Calculated properties

According to DFT-r2SCAN, bcc Pd (ISPIN = 1) has a volume of 15.0 Å³ per atom. Experimentally, Pd (Fm-3m) has a volume of 14.71 Å³/atom (diffraction).
According to evGW0, La(CN<sub>2</sub>)F (space group #63) has a calculated band gap of 5.87 eV.